First-principles data

Task: estimate the vdW-DF-cx result for the (11-20) surface plane of LiAgCl2 (R3m) (8.0 Å film).
Answer: computed VBM–CBM gap 2.99 eV

Task: estimate the rVV10 result for a sheet of CrSiTe3 (R-3) (2 layers).
Answer: computed VBM–CBM gap 0.55 eV
When bulk CrSiTe3 (layered rhombohedral R-3) is measured, the band gap is 0.4 eV (single crystal, 300 K, UV-visible absorption).

Task: estimate the PBE0@PBE result for the (100) surface plane of ordered Sn0.5Ge0.5O2 (P-421m) (4.6 Å film).
Answer: computed VBM–CBM gap 5.03 eV

Task: estimate the B3PW91 result for ZnTe (F-43m).
Answer: computed VBM–CBM gap 2.29 eV
Experimentally, ZnTe (F-43m) has a band gap of 2.25 eV (sphalerite, at Γ).

Task: estimate the PBE result for wurtzite AlN (P63mc).
Answer: computed VBM–CBM gap 4.38 eV
As measured, AlN (P63mc) has a band gap of 6.2 eV (2H, direct).

Q: What does PBE give for the (10-10) surface plane of tin monocarbide (SnC) (P63mc) (12.3 Å film, hydrogen-capped)?
A: The computed VBM–CBM gap is 1.55 eV.

Q: What does r2SCAN+rVV10 give for the (100) surface of SiSn (Ama2) (8.4 Å film, hydrogen-capped)?
A: The computed VBM–CBM gap is 1.24 eV.

Q: What does PBEsol give for the (010) surface plane of ordered Zr0.5Ti0.5S2 (P21/m) (3.7 Å film)?
A: The computed VBM–CBM gap is 1.37 eV.

Q: What does PBEsol give for the (010) surface plane of cobalt ditelluride (CoTe2) (Pnnm) (15.5 Å film)?
A: The computed VBM–CBM gap is 0.00 eV.
Experimentally, bulk CoTe2 (Pnnm) has a band gap of 0 eV (a metal, no gap).

Task: estimate the AM05 result for Ti2N2O (Cmc21).
Answer: computed VBM–CBM gap 2.10 eV

Q: What does PBEsol give for the (110) surface of Co2Cu2Al (Imm2) (4.1 Å film)?
A: The computed VBM–CBM gap is 0.00 eV.

Q: What does HSE06@PBE give for ordered Ge0.25Sn0.75O2 (P2/m)?
A: The computed VBM–CBM gap is 2.73 eV.

Task: estimate the HSE06@PBE result for a sheet of WMo2S3Se3 (Cm) (2 layers).
Answer: computed VBM–CBM gap 1.68 eV

Task: estimate the HSE06@PBE result for ordered In0.5Ga1.5O3 (R3).
Answer: computed VBM–CBM gap 3.78 eV
In the lab, In0.5Ga1.5O3 (alloy, monoclinic beta-Ga2O3 type (dominant), C2/m) shows a band gap of 4.55 eV (film).

Q: What does HSE06 give for the (110) surface of Cs3CoF6 (Fm-3m) (10.2 Å film) (remark: not the ground state; doubtful: the run may have ended in a false, metastable or unconverged electronic or spin state)?
A: The computed VBM–CBM gap is 3.09 eV.

Q: What does r2SCAN give for the (010) surface of Ti2SiGe (C2/m) (5.4 Å film)?
A: The computed VBM–CBM gap is 0.00 eV.